At the G₀W₀@r2SCAN, plus r2SCAN's shift by spin-orbit coupling level, CsSnI3 (Pnma) (on the r2SCAN+rVV10 structure) (remark: it relaxed far from the starting structure) shows a calculated energy gap of 1.2 eV. At the DD-r2SCANH with r2SCAN's spin-orbit coupling level, orthorhombic Bi2I4O13 (P2_12_12_1) (on the r2SCAN structure) shows a calculated energy gap of 4.9 eV. Experimentally, Na2O7Ti3 (P21/m) has an optical gap of 3.7 eV (pristine, undoped, UV-vis diffuse reflectance). According to MS2, monoclinic Na2O7Ti3 (P2_1/m) has a calculated energy gap of 3.5 eV. In the lab, Ba2InSbSe5 (Cmc21) shows a band gap of 1.92 eV (powder). According to r2SCAN+rVV10, corrected for spin-orbit coupling, orthorhombic Ba2InSbSe5 (Cmc2_1) has a calculated energy gap of 1.1 eV. In experiments on AsZn (Pbca), the band gap is 0.9 eV (diffuse reflectance). At the HSE06+D3 level, CdSb-type AsZn shows a calculated energy gap of 0.9 eV. In the lab, FRb (Fm-3m) shows a band gap of 10.4 eV. According to evGW0, B1 FRb (on the r2SCAN structure) has a calculated energy gap of 10.4 eV. In the lab, S2Sn (P-3m1) shows a band gap of 2.3 eV (hexagonal). At the r2SCANh level, berndtite (S2Sn) (P-3m1) shows a calculated energy gap of 2.5 eV. Experimentally, SmS (Fm-3m) has a band gap of 0.2 eV. At the PBE0 level, rock-salt SmS (Fm-3m) (4f electrons in the valence) shows a calculated energy gap of 0.7 eV.